[PBE] GdPd2P2 [I4/mmm]: maximum atom-resolved spin moment = 6.898 μ_B
[MACE-MPA-0 (machine-learned potential)] CsCl-type PdAl: polycrystalline shear modulus in the Voigt-Reuss-Hill approximation = 41.14 GPa, polycrystalline Young's modulus (Hill) = 113.1 GPa, elastic stiffness constant C11 = 170.8 GPa, elastic stiffness constant C12 = 139.5 GPa, elastic stiffness constant C44 = 76.78 GPa, Poisson's ratio (Voigt–Reuss–Hill average) = 0.374
[GFN1-xTB (tight binding)] Al3As2P [P3m1]: elastic stiffness constant C44 = 26.41 GPa, Poisson's ratio (Voigt–Reuss–Hill average) = 0.303, empirical Vickers hardness estimate = 4.689 GPa, polycrystalline P-wave velocity = 5.708 km/s, S-wave velocity of the polycrystalline material = 3.037 km/s, elastic Debye temperature θD = 363.2 K
[PBE] orthorhombic WMoRhCo [No. 47], P = 7.5 GPa: N(E) within ~0.2 eV of EF = 0.549 states/eV per atom, average Fermi velocity = 5.958 10⁵ m/s
[PBEsol] Ge3Si3N8 [R3], +1.5% uniaxial strain along [0001]: a = 9.346 Å, unit cell dimension c = 5.841 Å, crystallographic density Dx = 4.670 g/cm³, average nearest-neighbor distance ⟨dNN⟩ = 1.768 Å, minimum distance from Si to its nearest neighbors = 1.741 Å, maximum distance from Si to its first-shell neighbors = 1.786 Å
[PBE] tetragonal HfSi2N4 [No. 122]: static dielectric constant κ = 28
[PBE] monoclinic TiNb2Mo5 [No. 8]: calculated energy gap = 0.0 eV
[PBE] rhombohedral InGa2N3 [No. 146], -2.4% (0001) biaxial strain: strain perpendicular to the (0001) plane = 1.325 %
[PW91] PbTiS3 [Pm-3m], at 6 GPa: N(E) within ~0.2 eV of EF = 0.302 states/eV per atom
[PBE] tetragonal Sr2HfSnO6 [No. 87] (remark: doubtful): harmonic average of the effective mass of holes over crystal directions = 2.330 m_e
[PBE] BiSbTe3, freestanding sheet (remark: doubtful: it includes the strain energy of another functional's geometry): ΔHf = -0.2 eV/atom
[GFN1-xTB (tight binding)] NbSSe [P-6m2], +0.75% biaxial strain in the (0001) plane: N(E) within ~0.4 eV of EF = 1.055 states/eV per atom, strain energy per atom = 0.878 meV per atom, ⟨σ∥⟩ (tension positive) = 0.816 GPa
[GW (G0W0@PBE)] hexagonal NaSnP [No. 186], +3% (10-10) biaxial strain: calculated Eg (direct) = 1.305 eV
[PBEsol] trigonal ordered GaAs0.5Sb0.5 [No. 156] (remark: without LO-TO splitting): ω_max(Γ) = 250 cm-1
[PBE] rhombohedral MnZrO3 [No. 148], under uniaxial strain of +1.6% in the [1-100] direction: maximum atom-resolved spin moment = 4.407 μ_B
[r²SCAN] monoclinic Zr2TiNiSi4 [No. 6], under uniaxial strain of -3% in the [010] direction: mean atomic volume = 15 A^3/atom
[PBE] WS3 [P4/ncc]: calculated energy gap = 0.9 eV
[PET-MAD-S 1.6 (machine-learned potential)] rhombohedral ordered Hf0.8Zr0.2N [No. 166], (0001) biaxial strain, ε∥ = -1.5%, ε⊥ = 0: strain energy per atom = 8.699 meV per atom, ⟨σ∥⟩ (tension positive) = -8.163 GPa
[WC] rammelsbergite (NiAs2) [Pnnm]: mean atomic volume = 16 A^3/atom [lab value: volume = 16.29 Å³/atom (diffraction)]
[PET-OMat-S (machine-learned potential)] tetragonal ErVO4 [No. 119] (remark: without LO-TO splitting): ω_max(Γ) = 680 cm-1 [lab value: ErVO4 (I41/amd): highest zone-centre phonon = 890 cm⁻¹ (Raman)]
[PBE] tetragonal Cs2AuAlI6 [No. 123]: N(E) within ~0.2 eV of EF = 0.105 states/eV per atom
[r²SCAN] CdZnTe2 [Cm], +3% biaxial strain in the (001) plane, other dimensions held: calculated Eg (direct) = 1.163 eV
[r²SCAN] tetragonal InTe [I4/mcm]: a = 8.601 Å, unit cell dimension c = 7.211 Å, crystallographic density Dx = 6.037 g/cm³, average nearest-neighbor distance ⟨dNN⟩ = 3.025 Å, minimum distance from In to its nearest neighbors = 2.832 Å, maximum distance from In to its first-shell neighbors = 3.637 Å [lab value: a = 8.437, c = 7.139 Å (TlSe type, tetragonal), density = 6.29 g/cm³ (298 K)]
[PBE+D3(BJ)] tetragonal Li4BaN2 [No. 141]: electron effective mass = 0.30 m_e
[PBE] Pb4SnSe3Te2 [Cm]: ΔHf = -0.5 eV/atom
[MACE-MPA-0 (machine-learned potential)] cubic ordered In0.5Al0.5 [No. 221]: elastic stiffness constant C11 = 22.28 GPa, elastic stiffness constant C12 = 47.34 GPa, elastic stiffness constant C44 = 2.73 GPa
[PBE+D3] cubic AlAs, -3% (001) biaxial strain: strain energy per atom = 14.97 meV per atom, ⟨σ∥⟩ (tension positive) = -3.514 GPa
[HSE06@PBE] orthorhombic Ag2CdSiSe4 [No. 40]: calculated energy gap = 1.2 eV
[PBE] tetragonal BaAl4 [No. 139], -3% (100) biaxial strain: unit cell dimension c = 10.99 Å, crystallographic density Dx = 3.564 g/cm³, average nearest-neighbor distance ⟨dNN⟩ = 2.812 Å, minimum distance from Ba to its nearest neighbors = 3.484 Å, maximum distance from Ba to its first-shell neighbors = 3.635 Å, strain perpendicular to the (100) plane = 2.245 % [lab value: unstrained BaAl4 (I4/mmm): density = 3.54 g/cm³ (X-ray density); unstrained BaAl4 (body-centred tetragonal BaAl4 type, I4/mmm): a = 4.566, c = 11.278 Å]
[PBE] hexagonal ordered Co2Ge0.5Si0.5 [No. 187]: N(E) within ~0.2 eV of EF = 1.023 states/eV per atom
[PBEsol] EuYRu4Al6 [P6/mmm], +0.75% shear strain between [1-100] and [0001]: average nearest-neighbor distance ⟨dNN⟩ = 2.633 Å, minimum distance from Eu to its nearest neighbors = 3.131 Å, maximum distance from Eu to its first-shell neighbors = 3.383 Å
[PBEsol] trigonal Zr2Nb4C3N3 [No. 156], at the lattice parameters of Ta2Nb4C3N3: N(E) within ~0.4 eV of EF = 0.301 states/eV per atom